Compound & Space group & Theory & Remark & Result & expt. \\
\hline
Li₂V₅O₁₃ & P1 & r2SCAN+U & the magnetic order is undecided & largest site-resolved magnetic moment 0.71 Bohr magnetons; net magnetization 0.04 T; energy by which FM order is favored over the best competing order 0.0 meV per magnetic atom & - \\
YRh₂Sn & Fm-3m & r2SCAN meta-GGA & - & largest site-resolved magnetic moment 0.38 Bohr magnetons; net magnetization 0.12 T; magnitude of the spin polarisation of the Fermi-level density of states 18 %; energy by which FM order is favored over the best competing order 11 meV per magnetic atom & - \\
SrCo₂H₆ & P-31m & r2SCAN meta-GGA & the magnetic order is undecided & largest site-resolved magnetic moment 0.94 Bohr magnetons; net magnetization 0.00 T; magnitude of the spin polarisation of the Fermi-level density of states 0.0 %; energy by which FM order is favored over the best competing order -1 meV per magnetic atom & - \\
LiVMoCl₆ & P312 & r2SCAN+U & - & largest site-resolved magnetic moment 2.49 Bohr magnetons; net magnetization 0.33 T & - \\
Nb₃VO₆ & R-3 & GGA-PBE & - & largest site-resolved magnetic moment 0.95 Bohr magnetons; net magnetization 0.09 T; magnitude of the spin polarisation of the Fermi-level density of states 97 %; energy by which FM order is favored over the best competing order 18 meV per magnetic atom & - \\
Sr₂Ni₂GeP & Pnma & r2SCAN+rVV10 & the magnetic order is undecided & largest site-resolved magnetic moment 0.21 Bohr magnetons; net magnetization 0.05 T; magnitude of the spin polarisation of the Fermi-level density of states 27 % & - \\
Na₂MnCl₄ & Pbam & r2SCAN+U & the magnetic order is undecided & largest site-resolved magnetic moment 4.49 Bohr magnetons; net magnetization 0.00 T; energy by which FM order is favored over the best competing order 0.0 meV per magnetic atom & - \\
CuUN₂ & R-3m & r2SCAN meta-GGA & - & largest site-resolved magnetic moment 0.96 Bohr magnetons; net magnetization 0.00 T; energy by which FM order is favored over the best competing order -11 meV per magnetic atom & - \\
β-manganese dioxide & P4₂/mnm & r2SCAN+rVV10 & - & largest site-resolved magnetic moment 2.38 Bohr magnetons; net magnetization 0.00 T; energy by which FM order is favored over the best competing order -61 meV per magnetic atom & ordered moment = 2.34 μB (for Mn) \\
Pr2Co13B4 & P-6m2 & GGA-PBE & 4f moments left out & largest site-resolved magnetic moment 1.82 Bohr magnetons; net magnetization 0.61 T; magnitude of the spin polarisation of the Fermi-level density of states 31 %; energy by which FM order is favored over the best competing order 11 meV per magnetic atom & - \\
Sr₂MnGeO₆ & Fm-3m & r2SCAN meta-GGA & - & largest site-resolved magnetic moment 2.45 Bohr magnetons; net magnetization 0.00 T; energy by which FM order is favored over the best competing order -18 meV per magnetic atom & - \\
Ce2In & P63/mmc & r2SCAN meta-GGA & the magnetic order is undecided & largest site-resolved magnetic moment 1.43 Bohr magnetons; net magnetization 0.01 T; magnitude of the spin polarisation of the Fermi-level density of states 11 %; energy by which FM order is favored over the best competing order -1 meV per magnetic atom & - \\
sodium manganate & Cmcm & r2SCAN+U+rVV10 & the magnetic order is undecided & largest site-resolved magnetic moment 0.84 Bohr magnetons; net magnetization 0.13 T; energy by which FM order is favored over the best competing order 0.0 meV per magnetic atom & - \\
Cs₂ReCl₂F₄ & C2/m & r2SCAN+rVV10 & - & largest site-resolved magnetic moment 1.43 Bohr magnetons; net magnetization 0.00 T; energy by which FM order is favored over the best competing order -1 meV per magnetic atom & - \\
YMnPd & Imma & r2SCAN meta-GGA & - & largest site-resolved magnetic moment 3.82 Bohr magnetons; net magnetization 0.00 T; magnitude of the spin polarisation of the Fermi-level density of states 0.0 %; energy by which FM order is favored over the best competing order -10.2 meV per magnetic atom & - \\
Mn₂VSbO₆ & R-3 & r2SCAN+U & the magnetic order is undecided & largest site-resolved magnetic moment 4.18 Bohr magnetons; net magnetization 0.00 T; magnitude of the spin polarisation of the Fermi-level density of states 0.0 % & - \\
Tl₂Ba₂CaNi₂O₈ & I4/mmm & r2SCAN meta-GGA & - & largest site-resolved magnetic moment 0.61 Bohr magnetons; net magnetization 0.07 T; magnitude of the spin polarisation of the Fermi-level density of states 10 %; energy by which FM order is favored over the best competing order 0.0 meV per magnetic atom & - \\
NiCoAlO₄ & P2/c & r2SCAN+U & - & largest site-resolved magnetic moment 1.68 Bohr magnetons; net magnetization 0.00 T; energy by which FM order is favored over the best competing order -5 meV per magnetic atom & - \\
KCo₂F₇ & C2/m & r2SCAN+U & - & largest site-resolved magnetic moment 2.99 Bohr magnetons; net magnetization 0.00 T; energy by which FM order is favored over the best competing order -68 meV per magnetic atom & - \\
MgFe₂F₆ & P-1 & r2SCAN+U & - & largest site-resolved magnetic moment 3.47 Bohr magnetons; net magnetization 0.44 T; energy by which FM order is favored over the best competing order -9 meV per magnetic atom & - \\
La₂RuSn₂ & C2/m & r2SCAN meta-GGA & - & largest site-resolved magnetic moment 0.14 Bohr magnetons; net magnetization 0.04 T; magnitude of the spin polarisation of the Fermi-level density of states 19 %; energy by which FM order is favored over the best competing order 1 meV per magnetic atom & - \\
Ca3Tb7Ga2Si4 & C2 & r2SCAN meta-GGA & 4f moments left out & largest site-resolved magnetic moment 0.05 Bohr magnetons; net magnetization 0.03 T; magnitude of the spin polarisation of the Fermi-level density of states 64 %; energy by which FM order is favored over the best competing order 7 meV per magnetic atom & - \\
UOsPN & P4/nmm & r2SCAN meta-GGA & - & largest site-resolved magnetic moment 1.44 Bohr magnetons; net magnetization 0.33 T; magnitude of the spin polarisation of the Fermi-level density of states 56 %; energy by which FM order is favored over the best competing order 44 meV per magnetic atom & - \\
Cs₃Co₂Fe₂O₈ & P-4 & r2SCAN+rVV10 & - & largest site-resolved magnetic moment 3.28 Bohr magnetons; net magnetization 0.04 T; energy by which FM order is favored over the best competing order -632 meV per magnetic atom & - \\
Mn₁₅CrO₂₄ & R-3 & r2SCAN+U & - & largest site-resolved magnetic moment 3.41 Bohr magnetons; net magnetization 1.74 T; energy by which FM order is favored over the best competing order 7 meV per magnetic atom & - \\
CeMg₈Zn & Cm & r2SCAN meta-GGA & the magnetic order is undecided & largest site-resolved magnetic moment 0.77 Bohr magnetons; net magnetization 0.00 T; magnitude of the spin polarisation of the Fermi-level density of states 0.0 %; energy by which FM order is favored over the best competing order -1 meV per magnetic atom & - \\
WCrSi & Cmcm & r2SCAN meta-GGA & - & largest site-resolved magnetic moment 1.12 Bohr magnetons; net magnetization 0.00 T; magnitude of the spin polarisation of the Fermi-level density of states 0.0 %; energy by which FM order is favored over the best competing order -34 meV per magnetic atom & - \\
Li₂Ni₃MnO₈ & R-3m & r2SCAN meta-GGA & - & largest site-resolved magnetic moment 2.48 Bohr magnetons; net magnetization 0.26 T; magnitude of the spin polarisation of the Fermi-level density of states 64 %; energy by which FM order is favored over the best competing order -17.6 meV per magnetic atom & - \\
ScTiSe₂ & P-3m1 & r2SCAN meta-GGA & - & largest site-resolved magnetic moment 1.38 Bohr magnetons; net magnetization 0.00 T; magnitude of the spin polarisation of the Fermi-level density of states 0.0 %; energy by which FM order is favored over the best competing order -100.7 meV per magnetic atom & - \\
CaLaV₂O₆ & P-1 & r2SCAN+U & - & largest site-resolved magnetic moment 1.37 Bohr magnetons; net magnetization 0.00 T; energy by which FM order is favored over the best competing order -5.1 meV per magnetic atom & - \\
Co2(PO4)F & P-1 & r2SCAN+U & - & largest site-resolved magnetic moment 2.58 Bohr magnetons; net magnetization 0.00 T; energy by which FM order is favored over the best competing order -5 meV per magnetic atom & - \\
sodium iron double tungstate & P2/c & r2SCAN+U & - & largest site-resolved magnetic moment 3.96 Bohr magnetons; net magnetization 0.00 T; energy by which FM order is favored over the best competing order -1 meV per magnetic atom & ordered moment = 4.5 μB (single crystal, for Fe, 1.6 K, single-crystal neutron diffraction) \\